Simulation summary

In the lab, MgZnO2 (alloy, P63mc) shows a band gap of 4.5 eV (film).
Q: What does PBE+D3(BJ) give for MgZnO$_{2}$ [#8]?
A: The calculated minimum direct band gap is 1.871 eV.

Task: estimate the HSE06 hybrid DFT result for Be$_{3}$CdO$_{4}$ [#121] (on the lattice of Be3MgO4).
Answer: calculated minimum direct band gap 5.209 eV

Q: What does GW (G0W0@PBE) give for H2CdO2 [Cm] (+2% uniaxial strain along [100])?
A: The calculated minimum direct band gap is 3.351 eV.

In the lab, unstrained SiO2 (P42/mnm) shows an optical gap of 8.75 eV (single crystal, 290 K, optical absorption threshold).
Task: estimate the DFT (PBEsol) result for high tridymite (SiO$_{2}$) (+2.4% biaxial strain in the (0001) plane).
Answer: calculated minimum direct band gap 5.200 eV

Q: What does HSE06@PBE give for Cd$_{2}$SeS [#31] (+1% biaxial strain in the (001) plane)?
A: The calculated minimum direct band gap is 1.460 eV.

In the lab, unstrained LaCuOS (P4/nmm) shows a band gap of 3.1 eV.
Q: What does DFT (PBE) give for LaCuOS [#129] (+1.5% biaxial strain in the (110) plane, other dimensions held)?
A: The calculated minimum direct band gap is 1.657 eV.

Q: What does HSE06@PBE give for La$_{2}$LuAl$_{3}$O$_{9}$ [#65] (at 7.5 GPa)?
A: The calculated minimum direct band gap is 5.378 eV.

Q: What does r2SCAN0 give for Cd2Ta2O7 [Fd-3m]?
A: The calculated minimum direct band gap is 5.128 eV.

Task: estimate the LDA (VWN) result for Pb$_{2}$HfTiO$_{6}$ [#44].
Answer: calculated minimum direct band gap 2.681 eV

Q: What does HSEsol give for TaNb$_{2}$VO$_{10}$ [#6]?
A: The calculated minimum direct band gap is 3.210 eV.

Q: What does PBE0 give for Mg$_{2}$Zn$_{2}$Se$_{3}$Te [#156] (on the lattice of Mg2Cd2Se3Te)?
A: The calculated minimum direct band gap is 2.136 eV.

Task: estimate the HSE06@PBE result for LiSrGaP$_{2}$ [#119] (on the lattice of LiBaGaP2).
Answer: calculated minimum direct band gap 1.561 eV